Simulation summary

Ti2SO [Imm2] / DFT (PBEsol) / cell volume per atom 12.2 Å3/atom
rutile TiO2 [P42/mnm], (100) surface, 11.6 Å film / HSE06 hybrid DFT / computed energy band gap 3.52 eV [expt.: bulk TiO2 (rutile, P42/mnm): band gap 3.0 eV]
Ta2NbRu3 [P4/mmm] / PET-OMat-S (machine-learned potential) / VRH shear modulus G 71.58 GPa / Young's modulus (Voigt–Reuss–Hill average) 194.0 GPa / C11 330.7 GPa / C12 146.4 GPa / C13 188.3 GPa / C33 303.1 GPa
ordered Ga0.2Al0.8P [Imm2] / MACE-MPA-0+D3(BJ) (machine-learned potential) / cell volume per atom 20.2 Å3/atom
CdHgZn2S4 [Cm], neutral Hg-on-Cd antisite, (10-10) biaxial strain ε = +1%, 32-atom cell, relative to the pure elements / DFT (PBEsol) / formation energy E_f 0.91 eV
ScGaO3(11-20) surface [R3c], film 10.3 angstroms in thickness / HSE06 hybrid DFT / VBM depth below vacuum 7.98 eV
rhombohedral indium(III) oxide, neutral In vacancy defect, 30-atom supercell / PBEsol+D3 / total spin magnetic moment of the cell 3 μ_B / largest local magnetic moment (spin contribution) 0.559 μ_B
1T'-molybdenum ditelluride / rev-vdW-DF2 / cell volume per atom 25.7 Å3/atom [expt.: MoTe2 (P63/mmc): volume 24.96 Å³/atom (diffraction)]
HfSSe [P-3m1], 2D sheet, 4-layer-thick film / DFT-LDA / VBM depth below vacuum 5.80 eV
In2S2Se(100) surface [C2], film 14.8 angstroms in thickness / PBEsol+D3(BJ) (remark: doubtful: it includes the strain energy of another functional's geometry) / γ_surf 0.66 J m-2
Ge3C5 [P-43m], substitutional Si on the Ge site, 1 out of 24 / r2SCAN meta-GGA / substitutional energy -1.41 eV
tetragonal hafnia, substitutional N on the O site, 6.25% N doping, -2% biaxial strain in the (001) plane / DFT (PBEsol) / a-axis length 3.481 Å / length of lattice vector c 5.215 Å / avg. dopant–NN distance (2 neighbors) 2.075 Å / change in average atomic volume 0.671 %
KMgP [P4/nmm], substitutional Ba on the K site, 1 out of 8 / DFT (PBEsol) / a-axis length 4.430 Å / length of lattice vector c 7.499 Å / avg. dopant–NN distance (13 neighbors) 3.545 Å / change in average atomic volume 0.378 %
Sn3Ge3P7N [P-6] / DFT (PBEsol) / cell volume per atom 25.0 Å3/atom
NbZrN2(11-20) surface [P-6m2], film 7.6 angstroms in thickness / PET-MAD-S 1.6 (machine-learned potential) / γ_surf 2.70 J m-2
barium zinc oxysulfide(100) surface [Cmcm], film 9.8 angstroms in thickness / HSEsol / computed direct gap E_g,dir 3.211 eV
In2GaP2As(010) surface [Imm2], film 12.3 angstroms in thickness / HSE06@PBE / electron affinity 3.82 eV
Ta3Nb3C2N4 [Pm], substitutional O on the N site (site 4 of 4), O doping level: 25% / DFT (PBE) / a-axis length 5.215 Å / lattice parameter b 5.870 Å / length of lattice vector c 5.315 Å / avg. dopant–NN distance (5 neighbors) 2.192 Å / change in average atomic volume 0.005 %
SnSSe [I4_1md], neutral H interstitial, vs. pure elements, 24 atoms/cell / DFT (PBEsol) / formation energy E_f 0.21 eV
Rb4B4Se5S7 [P1] / DFT-LDA / cell volume per atom 22.9 Å3/atom
hexagonal Mn3Sn [P63/mmc], Ga substituting for Sn, 1 in 6 / revTPSS / near-Fermi-level density of states (DOS, window half-width ≈ 0.4 eV) 0.922 states/eV per atom / spin polarization near the Fermi level -40.97 % / total spin magnetic moment of the cell 60.98 μ_B / largest local magnetic moment (spin contribution) 3.331 μ_B
cesium tellurium chloride(111) surface [Fm-3m], film 17.4 angstroms in thickness / DFT (PBEsol) / electron affinity 3.75 eV
Hf4CN3 [Pm-3m] / SCAN / cell volume per atom 11.6 Å3/atom
WTeO6 [R-3], with +1% equibiaxial strain parallel to (0001) in the ordered crystal's frame / PBE0@PBE / computed widest DOS gap near the Fermi level E_F 3.699 eV / computed ε(lowest unoccupied) − ε(highest occupied) 3.699 eV
WMo2Si6 [C222] / PET-OMAD-S (machine-learned potential) / cell volume per atom 13.2 Å3/atom
CdV2O6 [C2/m], (010) surface, 3.6 Å film / r2SCAN meta-GGA / mean nearest-neighbor separation 1.744 Å / slab thickness d between the centres of the outermost atoms 2.366 Å / shortest interatomic contact 1.661 Å
zinc blende cadmium sulphide(110) surface, film 10.5 angstroms in thickness / DFT (PBE) / γ_surf 0.36 J m-2
SnSi2Ge3(010) surface [Imm2], 12.1 Å slab, dangling bonds saturated with H / DFT-LDA / computed energy band gap 0.65 eV
CsRbGa2S4 [C2] / PBE+D3(BJ) / computed widest DOS gap near the Fermi level E_F 2.924 eV / computed ε(lowest unoccupied) − ε(highest occupied) 2.924 eV
ordered KBr0.75Cl0.25 [Im-3m] / r2SCAN+D4 / electron effective mass 0.36 m_e
Ga2AlN3(11-20) surface [P3m1], film 4.7 angstroms in thickness / DFT-LDA / electron affinity 4.40 eV
FeCo2Ni5 [Pm] / MACE-MPA-0 (machine-learned potential) / cell volume per atom 11.1 Å3/atom